DFT results

When VTa₂N₃ [P6̄m2] is calculated with PBEsol, the B_0 is 354 GPa. When Ti₄C₃N [Pm3̄m] is calculated with revPBE, the mean density of states in a window of roughly ±0.4 eV centred on E_F is 0.227 states/eV per atom. We ran PBEsol on GaBP₂ [P3m1] (remark: doubtful) and found that its average high-frequency dielectric constant is 10.51 and its direction-averaged n(0) is 3.241. When ZrSiC₂ [R3m] (at 5 GPa) is calculated with PBEsol, the lowest zone-centre optic mode frequency (negative when imaginary) is 121.5 cm⁻¹. When SrAs [P-62m] is calculated with PBEsol, the density ρ is 4.505 g cm⁻³, the mean distance to the closest neighbouring atom is 2.850 angstrom, the cell length a is 8.255 angstrom, the cell parameter along the c axis is 6.091 angstrom and the average first-shell bond length around the As site is 2.560 angstrom. When antifluorite Na₂Te (at 6 GPa) is calculated with r²SCAN+D3(BJ), the conduction-band effective mass is 0.41 m_e. When B1 PbS is calculated with PBEsol, the B_0 is 60 GPa. In the lab, PbS (Fm-3m) shows a bulk modulus of 52.9 GPa. We ran revPBE on MgY₂B₆ [R3̄m] (remark: doubtful: it includes the strain energy of another functional's geometry) and found that its formation energy from the elements is -0.40 eV/atom. We ran PBEsol on SrSb [P6̄2m] and found that its B_0 is 35 GPa. We ran r2SCAN on ordered MgSe₀.₅S₀.₅ [P4/mmm] and found that its volume per atom is 19.0 Å³/atom. When vacancy-ordered double perovskite Cs2SnCl6 [Fm-3m] is calculated with PBEsol, the volume per atom is 30.8 Å³/atom. In the lab, Cs2SnCl6 (Fm-3m) shows a volume of 30.78 Å³/atom (diffraction). When InBN₂ [P4̄m2] is calculated with PW91+SOC, the orientationally averaged effective hole mass (harmonic average) is 0.306 m_e. We ran PBEsol on Ti2HfCN2 [I4/mmm] and found that its volume per atom is 10.3 Å³/atom. We ran PBEsol on TaAlC₂ [R3̄m] and found that its mean density of states in a window of roughly ±0.2 eV centred on E_F is 0.158 states/eV per atom, its avg. Fermi velocity v_F is 7.580 10⁵ m/s, its G_VRH is 149.4 GPa, its Hill Young's modulus E_H is 376.4 GPa, its second-order elastic constant C11 is 542.3 GPa and its second-order elastic constant C12 is 133.9 GPa. We ran r2SCAN on WNbCN [P3m1] and found that its mean density of states in a window of roughly ±0.2 eV centred on E_F is 0.106 states/eV per atom. We ran r2SCAN on Zr₃MoN₄ [P6̄m2] and found that its volume per atom is 11.5 Å³/atom. We ran PBEsol on NiLuSb [F4̄3m] (on the lattice of TiNiSb) and found that its maximum local spin moment is 0.000 μ_B. When cubic BaF2 [Fm-3m] (+1.5% uniaxial strain along [110]) is calculated with PBE, the calculated E_g (direct) is 6.792 eV. Experimentally, unstrained BaF2 (Fm-3m) has a smallest direct gap of 11.0 eV (far-UV reflectance). When TiAl2 [Cmcm] is calculated with LDA, the volume per atom is 15.4 Å³/atom. When TiAl2 (Cmmm) is measured, the volume is 16.09 Å³/atom (diffraction). When ordered Ga₀.₅In₀.₅N [R3m] is calculated with revPBE+D3(BJ) (remark: doubtful: the gap is so narrow that the bands may be inverted), the orientationally averaged effective hole mass (harmonic average) is 0.092 m_e. We ran TPSS on zinc blende BP (-1% uniaxial strain along [111]) and found that its elastic strain energy is 1.545 meV atom⁻¹ and its uniaxial normal stress (compression negative) is -4.141 GPa. When AlBAs₂ [R3m] is calculated with PET-OMAD-S (machine-learned potential), the volume per atom is 18.2 Å³/atom. When ordered Na₀.₇₅Li₀.₂₅Cl [Pm3̄m] is calculated with HSE06 (remark: doubtful: it includes the strain energy of another functional's geometry), the ΔH_mix relative to LiCl (Fm3̄m) and NaCl (Fm3̄m) is 24.06 meV atom⁻¹. When T2-MgAl2C2 [P-3m1] (at 4 GPa) is calculated with GW (G₀W₀@LDA), the calculated E_g (direct) is 3.888 eV. When ordered Na₀.₇₅Li₀.₂₅F [Pm3̄m] is calculated with PBEsol, the B_0 is 54 GPa. We ran r2SCAN on φ-In₂Ag [I4/mcm] and found that its intrinsic resistivity at 300 K is 13.9 uOhm cm. We ran PBE on zinc blende CdS [F4̄3m] (-3.6% biaxial strain in the (001) plane) and found that its orientationally averaged effective hole mass (harmonic average) is 0.281 m_e, its elastic strain energy is 10.96 meV atom⁻¹ and its average in-plane normal stress (+ tensile, − compressive) is -1.863 GPa. As measured, unstrained CdS (phase not stated) has a hole mass of 0.8 m_e (weighted average). When VTi₂CN₂ [I4mm] is calculated with PET-OMat-S (machine-learned potential), the B_0 is 270 GPa. When ordered Si₀.₈₇₅Ge₀.₁₂₅ [P4̄3m] is calculated with PET-OMAD-S (machine-learned potential), the G_VRH is 49.40 GPa, the Hill Young's modulus E_H is 124.1 GPa, the ω_max(Γ) of the simulation cell is 494.2 cm⁻¹, the mixing enthalpy (reference states: Ge and Si, both in space group Fd3̄m) is 4.166 meV atom⁻¹, the ν_H is 0.256 and the Vickers hardness (empirical model) is 7.460 GPa. When zinc-blende GaP [F-43m] (at 2 GPa) is calculated with WC, the orientationally averaged effective hole mass (harmonic average) is 0.212 m_e. As measured, GaP (sphalerite, F-43m) at ambient pressure has a hole mass of 0.67 m_e. We ran PET-MAD-S 1.6 (machine-learned potential) on MoTa₂N₃ [P6̄m2] and found that its B_0 is 269 GPa. We ran PET-OMAD-S (machine-learned potential) on Ni₂CaP₂ [I4/mmm] (remark: without LO-TO splitting) and found that its maximum zone-center phonon frequency (no LO-TO splitting) is 373 cm⁻¹.